DFT results

Al3 Ga1 N6 Y2 (Cm); MACE-MPA-0 (machine-learned potential); cell volume per atom: 13.1 Å³/atom
SnPtS2Se2 (P3m1), -1.2% uniaxial strain along [1-100]; PBE+D3(BJ); cell volume per atom: 21.8 Å³/atom
Nb1 O10 Ta1 V2 (Pm), +2.4% biaxial strain in the (100) plane; PBEsol; cell volume per atom: 13.2 Å³/atom
Ge3 Pb1 Si2 (Cm); r2SCAN; calculated E_g: 0.00 eV
zinc-blende aluminum phosphide, +1.5% uniaxial strain along [001]; MACE-MPA-0+D3(BJ) (machine-learned potential); cell volume per atom: 20.2 Å³/atom
CdZnTe2 (P3m1); PBE; cell volume per atom: 32.8 Å³/atom
Al4 Mg1 S8 Zn1 (F-43m), on the lattice of MgZnAl4Se8; PBEsol; lowest q = 0 optical phonon frequency ν_opt (minus sign if imaginary): 97.21 cm^-1
Cd1 S1 Se1 Zn1 (R3m), on the lattice of HgZnSSe; LDA; calculated direct band gap: 0.893 eV; vs experiment: Cd0.5Zn0.5S0.5Se0.5 (wurtzite, P63mc): band gap = 2.45 eV (film, 300 K, optical transmission)
W2MoSi6 (C222), -2% biaxial strain in the (010) plane; PBEsol; lowest q = 0 optical phonon frequency ν_opt (minus sign if imaginary): 160.7 cm^-1
Ge1 Ir1 Pt1 Si1 (P4mm); PBEsol; formation energy per atom: -0.45 eV atom⁻¹
Hg2 S1 Se1 (P3m1), -2.25% biaxial strain in the (0001) plane, other dimensions held; Stillinger-Weber (force field) (remark: without LO-TO splitting); top zone-centre optical mode: 352 cm^-1
Ca1 O6 Sr1 Ti2 (Pmm2), +2.25% uniaxial strain along [100]; PBE+U; calculated E_g: 2.45 eV
Ge2 Pb1 Si1 (P3m1), +1.5% biaxial strain in the (0001) plane; PBE; lattice strain Δd/d_0 of the (0001) planes: -0.756 %
Ge1 P1 Sb1 Zn2 (P4mm); PBE; crystal density: 5.213 g/cm3; mean nearest-neighbour (NN) spacing: 2.688 Å; lattice constant a: 3.985 Å; c-axis lattice parameter: 7.144 Å; avg. NN distance at the Ge site (5 neighbors): 2.904 Å
Br1 Mg2 P1 (R3m); LDA; elastic tensor component C33: 38.99 GPa; elastic tensor component C44: 7.26 GPa; VRH Poisson's ratio: 0.356; longitudinal wave speed c_L in a polycrystal: 4.361 km/s; speed of sound (shear waves, polycrystal): 2.064 km/s; Θ_D (elastic): 232.2 K
Mo4 S1 Se7 (P3m1), +1% biaxial strain in the (0001) plane; PBE+D3(BJ); cell volume per atom: 19.7 Å³/atom